Computed values

With PBEsol+D3, we obtain for a two-dimensional crystal of SiH in P-3m1 (2L) an ionization potential of 5.05 eV.
Calculations on a sheet of ZnWO4 in C2/c (1 layer) with optB86b-vdW yield an ionization potential of 7.83 eV.
Calculations on the InBNP (11-20) surface in P3m1 (6.8-Å-thick slab) with PW91 yield an ionization potential of 4.82 eV.
With PBE, we obtain for the Zn4MgS5 (11-20) surface in R3m (3.9-Å-thick slab) an ionization potential of 6.17 eV.
Calculations on the SnSi2CGe2 (100) surface in Imm2 (3.6-Å-thick slab) with optB88-vdW yield an ionization potential of 4.86 eV.
Calculations on the Al3PAs2 (100) surface in I-4m2 (4.0-Å-thick slab) with HSE06 yield an ionization potential of 6.18 eV.
With PW91, we obtain for a two-dimensional crystal of α-germanium selenide (2L) an ionization potential of 4.57 eV. Experimentally, GeSe (orthorhombic (GeS-type, Pnma)) has an ionisation energy of 5.47 eV (photoemission).
Calculations on the 4H-zinc sulfide (11-20) surface (7.6-Å-thick slab) with PBE yield an ionization potential of 6.23 eV. Measurements on ZnS (phase not stated) find an ionisation energy of 7.5 eV (photothreshold).
Calculations on a two-dimensional crystal of BiSbTe3 in R3m (2L) with HSE06@PBE (remark: doubtful) yield an ionization potential of 4.81 eV.
With vdW-DF-cx, we obtain for the cuprite cuprous oxide (111) surface (4.9-Å-thick slab) an ionization potential of 5.30 eV. When the (111) surface of Cu2O (Pn-3m) is measured, the ionisation energy is 5.62 eV (cuprite, simple cubic, (111) face, 300 K, photoemission with 6 eV laser light).
Calculations on a two-dimensional crystal of InSbTe3 with LDA (remark: doubtful) yield an ionization potential of 5.01 eV.
Calculations on the Zn5SeTe4 (11-20) surface in R3m (4.2-Å-thick slab) with PBE yield an ionization potential of 5.49 eV.
With PBE+D3(BJ), we obtain for a two-dimensional crystal of 4H-tin disulfide (2L) an ionization potential of 6.70 eV. Experiment gives SnS2 (P-3m1) an ionisation energy of 6.54 eV.
With rev-vdW-DF2, we obtain for the wurtzite copper(I) iodide (10-10) surface in P63mc (14.5-Å-thick slab) an ionization potential of 4.80 eV. Experimentally, CuI (F-43m) has an ionisation energy of 6 eV (photoemission threshold).
With HSE06@PBE, we obtain for the (100) surface of Li2CaGeO4 in I-42m (7.7 Å film) an ionization potential of 8.40 eV.
With PBE0@PBE, we obtain for the magnesium phosphide (11-20) surface in P-3m1 (8.3-Å-thick slab) an ionization potential of 5.11 eV.
With HSE06@PBE, we obtain for a two-dimensional crystal of Pt2Sn2S7Se in Cm (2L) (remark: doubtful) an ionization potential of 6.86 eV.
Calculations on a two-dimensional crystal of β-gallium selenide in P63/mmc (4L) with LDA yield an ionization potential of 5.28 eV. In experiments on GaSe (P-6m2), the ionisation energy is 5.4 eV (ultraviolet photoemission in ultrahigh vacuum).
With r2SCAN, we obtain for the In5P4As (100) surface in I-4m2 (8.5-Å-thick slab) an ionization potential of 5.37 eV.
With PBEsol, we obtain for the (11-20) surface of ScAlO3 in R3c (7.6 Å film) an ionization potential of 6.59 eV.
With PBE, we obtain for the HInO2 (100) surface in Pmn21 (11.7-Å-thick slab) an ionization potential of 6.34 eV.
With HSE06@PBE, we obtain for a (010) surface slab of ZrSiN2F2 (≈7-Å-thick layer, indices in the ordered crystal's lattice basis) an ionization potential of 6.73 eV.
Calculations on the (11-20) surface of GaAlP2 in R3m (11.6 Å film) with PW91 yield an ionization potential of 5.58 eV.
Calculations on a sheet of HfSSe in P3m1 (5 layers) with PBE yield an ionization potential of 5.67 eV.